Simulation summary

1. rhombohedral NbNS (space group R-3m): hybrid DFT (HSE06) ΔEf -1.03 eV atom⁻¹
2. rhombohedral MgZr(BO3)2 (space group R-3): hybrid DFT (HSE06) calculated minimum direct band gap 6.17 eV
3. monoclinic ordered Sr0.5Ca0.5O2 (space group C2): r²SCAN+rVV10 ΔEf -2.18 eV atom⁻¹
4. ZnAs6 (space group Cm): hybrid DFT (HSE06) cell volume per atom 27.4 A^3/atom
5. GeSeS (space group P21/c): DFT (r2SCAN) ΔEf -0.36 eV atom⁻¹
6. tetragonal HfNb2Cu (space group P4/nmm): DFT (r2SCAN) cell volume per atom 17.4 A^3/atom
7. hexagonal La2Y (space group P6_3/mmc): linear response in PBEsol electron-phonon mass enhancement parameter λ 1.47
8. Bi2SbAsO8 (space group P-1), gap: G0W0: r²SCAN+rVV10 with the gap of G0W0 from r²SCAN, with independent particles largest principal value of the long-wavelength refractive index n∞ 2.23, effective single-oscillator energy 8.8 eV
9. tetragonal La3MnON4 (space group I4/mcm): r²SCAN+U magnetic moment 0.00 μB per atom
10. monoclinic CaMg2(CO3)3(111) (space group Cc): DFT (r2SCAN) E_surf 0.70 J m-2
11. BaGeSi (space group I41md), spin-orbit: if heavy: DFT (r2SCAN) logarithmic average phonon frequency ω_log in r2SCAN, including any spin-orbit correction 13.6 meV, clean-limit London penetration depth (r2SCAN, with any spin-orbit correction) 90 nm, clean-limit coherence length (r2SCAN, with any SOC correction) 211 nm, superconducting gap variation across the Fermi surface (r2SCAN, SOC-corrected where applicable) 34 %, λ⟨ω²⟩ (r2SCAN, with any SOC correction) 179 meV², clean-limit depairing current density 6 MA/cm²
12. hexagonal Sc6OsTe2 (space group P-62m): r²SCAN+rVV10 magnetic moment 0.00 μB per atom
13. orthorhombic Rb3CuO2F2 (space group Cmcm): r²SCAN+rVV10 cell volume per atom 19.5 A^3/atom
14. monoclinic Y3BiAl2O9 (space group P2_1/c): DFT (r2SCAN) magnetic moment 0.00 μB per atom
15. Th3P4-type Th3Sb4, temperature: 600, bands: hse06, carriers: electrons, doping: 19: AMSET without the carriers' screening of phonons (r²SCAN's bands fitted to HSE06's, with spin-orbit coupling) Seebeck coefficient calculated with AMSET at 600 K and an electron concentration of 10¹⁹ cm⁻³ -62 μV/K, maximum n-type power factor at 600 K (AMSET) 30.2 μW/(cm K²), AMSET power factor at 600 K and optimal electron doping along the most favourable axis 30.2 μW/(cm K²), ratio of the maximum n-type power factor along the best axis to the worst-axis power factor at the same carrier concentration (AMSET, 600 K) 1.0, maximum figure of merit zT under electron doping at 600 K using an assumed lattice thermal conductivity 0.45
16. monoclinic Ca4ZrN3 (space group P2_1/m), wavelength: 633, thickness: 10: DFT (r2SCAN) polarization contrast in reflectance at 633 nm 24 points, average C_abs/V of a small sphere in water (λ = 400–700 nm) 14.5 μm² per μm³, average C_abs/V of a small sphere in water (λ = 700–1350 nm) 21.1 μm² per μm³, average interband ε2 from 800 to 2500 nm 7.5
17. rhombohedral LiSc3S4 (space group R-3m): r²SCAN+rVV10 ΔEf -2.10 eV atom⁻¹
18. V11ReSi4 (space group P-42m): DFT (r2SCAN) cell volume per atom 12.8 A^3/atom
19. rhombohedral IrGaSi6(0001) (space group R-3m): DFT (r2SCAN) E_surf 1.05 J m-2
20. triclinic KP3 (space group P1): DFT (r2SCAN) ΔEf -0.42 eV atom⁻¹
21. orthorhombic TiB4 (space group Immm): DFT (r2SCAN) ΔEf -0.26 eV atom⁻¹
22. monoclinic SbSe2 (space group C2/m): DD-r²SCANH with spin-orbit coupling difference between the lowest direct and fundamental band gaps (E_dir − Eg) in DD-r2SCANH 0.08 eV
23. hexagonal gadolinium oxide (space group P-3m1): hybrid DFT (HSE06) calculated minimum direct band gap 5.83 eV, calculated E_gap with SO coupling 5.55 eV, D_calc 8.47 g cm⁻³, energy relative to competing phases 49 meV per atom; vs measured: Gd2O3 (C2/m): optical gap = 5.1 eV (roughly, at an unstated temperature, by electron energy-loss spectroscopy, on a thinned polycrystal); Gd2O3 (Ia-3): density = 7.61 g/cm³; Gd2O3 (bixbyite, Ia-3): band gap = 5.3 eV
24. trigonal Ba2Pb(TeO3)3 (space group P3): r²SCAN+rVV10 cell volume per atom 18.2 A^3/atom